delafossite CuAlO2 (R-3m)
functional: PET-OMAD-S (machine-learned potential)
bulk modulus: 180 GPa
experiment: bulk modulus 200 GPa (high-pressure X-ray diffraction)